With PBEsol, we obtain for a tetragonal Ir2 Sc3 Zn1(110) slab (P4/mmm) (6.7 Å film) a calculated energy band gap of 0.00 eV.

Calculations on tetragonal Al2 Lu3 Ru4 Sc3 (I4/mmm) with OFR2 yield a calculated energy band gap of 0.00 eV.

Calculations on monoclinic ordered Zr0.5Ti0.5Te0.75SeS0.25 (Pm) with rev-vdW-DF2 yield a calculated energy band gap of 0.00 eV.

Calculations on an alpha-Nb2C(010) slab (Pnma) (7.7 Å film) with HSE06 yield a calculated energy band gap of 0.00 eV. As measured, bulk NbC0.5 (alloy, orthorhombic) has a band gap of 0 eV (a metal, no gap).

With MS-PBEl, we obtain for a cubic B12 U1(001) slab (Fm-3m) (3.7 Å film) a calculated energy band gap of 0.00 eV. In the lab, bulk B12 U1 (Fm-3m) shows a band gap of 0 eV (a metal, no gap).

With r²SCAN+rVV10, we obtain for monoclinic Cu1 Fe1 Zr3 (C2/m) a calculated energy band gap of 0.00 eV.

With HSE06, we obtain for a rhombohedral Au4 Y1 Zn3(10-10) slab (R-3m) (6.4 Å film) a calculated energy band gap of 0.00 eV.

Calculations on an orthorhombic Co2 Ni1 Pt6(010) slab (Fmmm) (5.6 Å film) with PBEsol yield a calculated energy band gap of 0.00 eV.

With r²SCAN, we obtain for the (110) surface of Mg4CuO5 (I4/mmm) (8.4 Å film) a calculated energy band gap of 0.00 eV.

With HISS, we obtain for the (100) surface of Ag8Al (I4/mmm) (4.3 Å film) a calculated energy band gap of 0.00 eV.

With r²SCAN, we obtain for a rhombohedral Cu2 Ni1 Sn4(10-11) slab (R-3m) (10.8 Å film) a calculated energy band gap of 0.00 eV.

With HSE06, we obtain for a slab cut parallel to the (001) plane of Ba1 Ni1 Si1 (about 8 Å thick (on the ordered crystal's own axes), with Ga for the outermost Si) a calculated energy band gap of 0.00 eV.